DFT results

When In2Ga4AlP7 (R3m) (at 1.5 GPa) is calculated with HSE, the unit cell dimension a is 3.925 Å, the c is 67.55 Å, the calculated density is 4.158 g/cm^3, the ⟨d$_{NN}$⟩ is 2.372 Å, the shortest center-to-vertex distance in the P coordination polyhedron is 2.343 Å and the largest P–ligand distance in the first coordination shell is 2.535 Å.
We ran MS0 on Sc2AsTe (P63/mmc) and found that its average volume per atom is 22.9 Å3/atom.
We ran GW (G0W0 from r²SCAN) on orthorhombic HfO$_8$TiZr$_2$ (C222) (ε$_{biax}$ = +3% in the (010) plane, all other strains zero) and found that its calculated bandgap energy is 4.58 eV.
We ran HSE06+D3 on monoclinic S$_5$SnTeW$_2$ (Cm) and found that its average volume per atom is 21.8 Å3/atom.
When Al6N2P3As (P3m1) is calculated with DFT-LDA, the average volume per atom is 16.9 Å3/atom.
We ran GGA-PBEsol on rhombohedral AuLi$_3$S$_2$ (R32) and found that its calculated bandgap energy is 2.74 eV.
When C6H9N3S2 (P21) (-1.2% biaxial strain in the (001) plane) is calculated with r²SCAN+D3(BJ), the largest S–ligand distance in the first coordination shell is 1.675 Å and the ε$_{zz}$ (z normal to the (001) plane) is 0.151 %.
When hexagonal SiTe$_2$ (P6$_3$/mmc) is calculated with rVV10, the ΔE$_f$ is 0.29 eV atom⁻¹.
When Cs2InH5 (P4/mmm) (+1% uniaxial strain along [110]) is calculated with GGA-PBEsol, the electron effective mass is 0.39 m_e.
We ran r²SCAN on monoclinic CsF$_4$Sb (C2) and found that its avg. NN distance at the Sb site (4 neighbors) is 2.010 Å.
When trigonal GeIO$_6$Sc (P312) (in the unit cell of ScPbIO$_6$) is calculated with mBJ, the median of the optical transition energies is 7.615 eV.
Experimentally, MoBr3 (Pmmn) has a volume of 28.70 Å³/atom (298 K, diffraction). We ran GGA-PBEsol on MoBr3 (Pm-3m) (remark: not the ground state; doubtful) and found that its average volume per atom is 33.8 Å3/atom.
We ran r²SCAN on tetragonal Ni$_4$Ti$_3$ (I4/mmm) and found that its density of states N(E) averaged over approximately E$_F$ ± 0.2 eV is 0.990 states/eV per atom, its arithmetic mean of the Voigt and Reuss shear moduli is 44.57 GPa, its polycrystalline Young's modulus (Hill) is 122.4 GPa, its C11 is 177.6 GPa, its C12 is 160.2 GPa and its C13 is 127.9 GPa.
When Zr2TaTe6 (C2/m) is calculated with HSE (remark: doubtful: it includes the strain energy of another functional's geometry), the ΔE$_f$ is -0.82 eV atom⁻¹.
We ran MS-PBEl on rhombohedral Mg$_2$Pt$_3$Si (R$\bar{3}$m) and found that its density of states N(E) averaged over approximately E$_F$ ± 0.2 eV is 0.239 states/eV per atom.
We ran GGA-PBEsol on tetragonal Ge$_2$HfO$_8$Ti (I$\bar{4}$) ((001) biaxial strain, ε = -0.8%) and found that its average volume per atom is 9.7 Å3/atom.